Simulation summary

LaMgPd2Zn (I-4m2) by r2SCAN → DOS within ~0.2 eV of E_F 0.467 states/eV per atom, unscreened plasma energy averaged over polarisation directions 4.864 eV, intraband plasma energy for polarisation parallel to the basal plane 4.989 eV, ω_p ∥ c 4.606 eV, directionally averaged resistivity–mean free path product 14.02 10⁻¹⁶ Ω m², (ρλ)_ab 13.43 10⁻¹⁶ Ω m²
Hf2TiC3 (I4/mmm), on the lattice of Hf2ZrC3 by BEEF-vdW → DOS within ~0.2 eV of E_F 0.146 states/eV per atom
AuTi4C2S (P-6m2, hexagonal) by MACE-MPA-0 (machine-learned potential) → G_VRH 65.94 GPa, aggregate Young's modulus Y (VRH) 170.9 GPa, C11 275.6 GPa, C12 86.22 GPa, C13 89.20 GPa, C33 190.6 GPa
zinc(II) oxide by PET-MAD-S 1.6 (machine-learned potential) → directionally averaged lattice thermal conductivity κ_L at 300 K 53.43 W/m·K, κ_L (⊥ c, 300 K) 48.38 W/m·K, phonon thermal conductivity along the c-axis at 300 K 63.53 W/m·K, orientation-averaged phonon thermal conductivity at 300 K for isotopically pure material 60.05 W/m·K; vs experiment: thermal conductivity = 54 W/(m K) (300 K, handbook value), thermal conductivity = 60 W/(m K) (wurtzite, in the basal plane), thermal conductivity = 54 W/(m K) (single crystal, along c, 300 K)
KIrS2 (R3m) by PET-OMAD-S (machine-learned potential) → volume per atom 20 Å3/atom
CdMgSi2S6 (R3, rhombohedral) by HSE06 (remark: doubtful: it includes the strain energy of another functional's geometry) → mixing energy relative to MgSiS3 and CdSiS3 in the R-3 structure 4.076 meV per atom
MoVTaS6 (P3m1, trigonal) by rVV10 → magnetic moment 0.1 μB/atom
cubic BZO, uniaxial strain ε = +1% along [001] by PBEsol → energy difference ΔE with respect to the unstrained lattice 1.156 meV per atom, σ (uniaxial, tension positive) 2.777 GPa
In7P3As4 (R3m, rhombohedral) by r2SCAN → volumetric mass density 5.199 g/cm^3, mean distance to the closest neighbouring atom 2.595 Å, lattice constant a 4.258 Å, lattice parameter c 73.02 Å, In-site bond length averaged over the 4 nearest neighbours 2.608 Å
Au3Ru (Pm-3m, cubic), in the unit cell of RuPt3 by PBEsol (remark: without LO-TO splitting) → maximum zone-center phonon frequency (no LO-TO splitting) 226 cm^-1
Mo2WTaSi8 (Pmmm, orthorhombic) by r²SCAN+SOC → DOS within ~0.4 eV of E_F 0.201 states/eV per atom
Hf2Nb2Zn (I4/mmm) by HSE06 → ΔE_f -0.1 eV atom⁻¹
InNa2KCl6 (R-3, rhombohedral) by r2SCAN (remark: without LO-TO splitting) → maximum zone-center phonon frequency (no LO-TO splitting) 277 cm^-1
Sn4NiPd2 (R-3m, rhombohedral) by MACE-MPA-0 (machine-learned potential) → ΔE_f -0.4 eV atom⁻¹
Ba2HfMnO6 (Fm-3m) by HISS (remark: not the ground state) → compression modulus 191 GPa
Pb3Zr2HfO9 (P3m1) by AM05 (remark: doubtful: it includes the strain energy of another functional's geometry) → ΔE_f -2.5 eV atom⁻¹